P (elemental phosphorus) in Amm2, (001)-plane biaxial strain: +2%; rev-vdW-DF2; calculated smallest direct gap: 0.867 eV [experiment: unstrained P (black phosphorus, Cmce): band gap = 0.3 eV (bulk)]
ZnHg2Te3 in I-4m2; DFT (PBEsol); energy of formation: -0.22 eV per atom
monoclinic magnesium wolframate, +3.38% shear deformation between [100] and [010]; r2SCAN meta-GGA; static permittivity: 13.3 [experiment: unstrained MgWO4 (P2/c): static permittivity = 18 (298 K, eps22 component, 5-500 kHz)]
TaTiZn in P4/nmm; HSE12s; density of states within about 0.2 eV of the Fermi level: 0.512 states/eV per atom
TaPO₅ in P4/nmm, pressurized to 10 GPa; HSE12s; calculated smallest direct gap: 6.250 eV
Zr2NbMo5 in C2/m, on the lattice of Ti2NbMo5; optB86b-vdW; density of states within about 0.2 eV of the Fermi level: 0.809 states/eV per atom
W2Se3Te in P3m1, +3% biaxial strain in the (0001) plane; r2SCAN+rVV10; lattice constant a: 3.457 Å; lattice constant c: 13.24 Å; density: 8.875 g/cm³; mean distance to the nearest neighbour: 2.588 Å; shortest distance from Te to its first shell of neighbours: 2.716 Å; longest distance from Te to its first shell of neighbours: 2.716 Å
sphalerite (zinc monosulfide), (110)-plane biaxial strain: -2%; r2SCAN meta-GGA; energy relative to the unstrained cell: 7.502 meV/atom; mean in-plane stress, positive in tension: -3.025 GPa
Cu₂AgRh in Fm3̄m; HSE06 hybrid DFT; calculated band gap: 0.00 eV
ZnSrS₂O₈ in P3̄m1; HSE06 hybrid DFT; density: 3.557 g/cm³; mean distance to the nearest neighbour: 1.621 Å; lattice constant a: 5.127 Å; lattice constant c: 7.077 Å; mean distance from the Zn site to its 6 nearest neighbours: 2.079 Å
Al₂NP in Pmn2₁; PET-OMAD-S (machine-learned potential); volume: 14.6 Å³ per atom
GaRhRuNb in F4̄3m; r2SCAN meta-GGA; volume: 14.8 Å³ per atom
Pd₂PtIn in P4/mmm; r2SCAN meta-GGA; density: 13.53 g/cm³; mean distance to the nearest neighbour: 2.820 Å; lattice constant a: 4.035 Å; lattice constant c: 3.940 Å; mean distance from the In site to its 12 nearest neighbours: 2.831 Å
BSi₂As in I4̄2d; SOGGA; lowest optical phonon at the zone centre (negative if imaginary): 139.0 cm⁻¹
MnSi (manganese silicide) in Pm3̄m; rSCAN; density of states within about 0.2 eV of the Fermi level: 0.910 states/eV per atom; mean Fermi velocity: 4.226 10⁵ m/s
InCuHf in P6₃mc; r2SCAN meta-GGA; density of states within about 0.2 eV of the Fermi level: 0.225 states/eV per atom
MgCd3 in I4/mmm, on the lattice of MgAg3; r2SCAN meta-GGA; resistivity at 300 K: 3.5 μΩ cm
Ga₂BP₃ in P3m1, (0001)-plane biaxial strain: -0.75%; HSE06 hybrid DFT; calculated band gap: 1.54 eV
Cu₃AsS₄ in P4̄3m, (111)-plane biaxial strain: +2%; HSE06 hybrid DFT (remark: doubtful); calculated smallest direct gap: 0.784 eV [experiment: unstrained Cu3AsS4 (Pmn21): smallest direct gap = 1.44 eV (optical and photocurrent spectra)]
Au2ZnSiSe4 in I-4; PBEsol+D3(BJ); energy of formation: -0.16 eV per atom
Al₂In₃AsN₂P₂ in Cm; optB86b-vdW (remark: doubtful: it includes the strain energy of another functional's geometry); energy of mixing from In3Al2N3P2 and In3Al2As3P2 in the Cm structure: 63.77 meV/atom
Th₃S₃H₃IBr₂ in Cm; SevenNet-0+D3(BJ) (machine-learned potential) (remark: doubtful: it relaxed to a cell whose proportions differ from the given one's by over 8%); energy of formation: -1.63 eV per atom
RhPt3Zn4 in P4/mmm, +1.5% shear strain between [100] and [001]; WC; density of states within about 0.2 eV of the Fermi level: 0.220 states/eV per atom
Al₅In₂As₄P₃ in R3m, (0001)-plane biaxial strain: -0.5%; DFT (PBEsol); energy relative to the unstrained cell: 0.562 meV/atom; mean in-plane stress, positive in tension: -0.782 GPa